First-principles data

Crystal	Symmetry	System	Theory	Remark	Result	experimental value
In₂Hf₂O₇	C2/m	at 6 GPa	HSE06@PBE	-	calculated minimum vertical band gap 1.757 eV	-
Au	Fm-3m	-	optB88-vdW	-	density of states within about 0.2 eV of the Fermi energy 0.291 states/eV per atom; average Fermi velocity 13.32 10⁵ m/s; polycrystalline shear modulus in the Voigt-Reuss-Hill approximation 16.89 GPa; E_Hill 48.76 GPa; elastic stiffness constant C11 156.2 GPa; elastic stiffness constant C12 137.0 GPa	shear modulus = 27 GPa, Young's modulus = 82.7 GPa (298 K), C11 = 192.3 GPa (fcc, 298 K), C12 = 161 GPa (single crystal, 298 K)
ScAlO₃	Pm3̄m	-	DFT (PBEsol)	without LO-TO splitting	highest phonon wavenumber at q = 0 (without LO–TO splitting) 893 1/cm	-
In₄BP₄As	Imm2	-	MACE-MPA-0 (machine-learned potential)	-	θD from elastic constants 259.0 K	-
Heusler MgNi₂In	-	+1.5% biaxial strain in the (001) plane	AM05	-	average volume per atom 14.3 Å³/atom	-
TiTaSiGe	Pmmm	+2% uniaxial strain along [100], other dimensions held	PET-OMAD-S (machine-learned potential)	-	strain energy per atom 4.601 meV/atom; stress along the uniaxial loading direction (positive for tension) 4.312 GPa	-
V₆PtPd	Pm3̄	+1.5% biaxial strain in the (001) plane	DFT (PBEsol)	-	average volume per atom 13.7 Å³/atom	-
MnIr₃O₄F₆	Fm3̄m	-	PBE+U	-	cell length a 10.79 angstrom	-
CoPd₂Pt	Cm	-	TPSS	-	density of states within about 0.2 eV of the Fermi energy 1.065 states/eV per atom; average Fermi velocity 3.072 10⁵ m/s; near-EF spin polarization -53.00 %; largest atomic spin magnetic moment 2.088 μ_B	-
Si₃Ge₂Sn	P3m1	+0.5% biaxial strain in the (0001) plane	GFN1-xTB (tight binding)	-	average volume per atom 24.5 Å³/atom	-
Sc₂InAl₃N₆	Amm2	-2% biaxial strain in the (001) plane	DFT (PBE)	-	average volume per atom 10.2 Å³/atom	-
α-Ca	-	-2% uniaxial strain along [001]	DFT (r2SCAN)	-	average volume per atom 43.0 Å³/atom	unstrained Ca (Fm-3m): volume = 43.93 Å³/atom (298 K, diffraction)